First-principles data

PBEsol gives Nb3NiPd2Ti6 (space group Cmmm) a volume of 15.6 Å^3/atom.
PBEsol predicts that B5N3P2 (space group Imm2) has a volume of 7.9 Å^3/atom.
In the lab, unstrained PtMn (P4/mmm) shows an ordered moment of 4.3 μB (powder, for Mn, 295 K, neutron diffraction). PBEsol+SOC gives PtMn (space group P4/mmm) (+0.75% biaxial strain in the (110) plane) a DOS near EF (about ±0.4 eV) of 0.585 states/eV per atom, a largest on-site spin moment of 3.635 Bohr magnetons and a max. abs. orbital moment on a single atom of 0.036 Bohr magnetons.
HSE06 gives InNi2Sn (space group P-6m2) a volume of 17.1 Å^3/atom.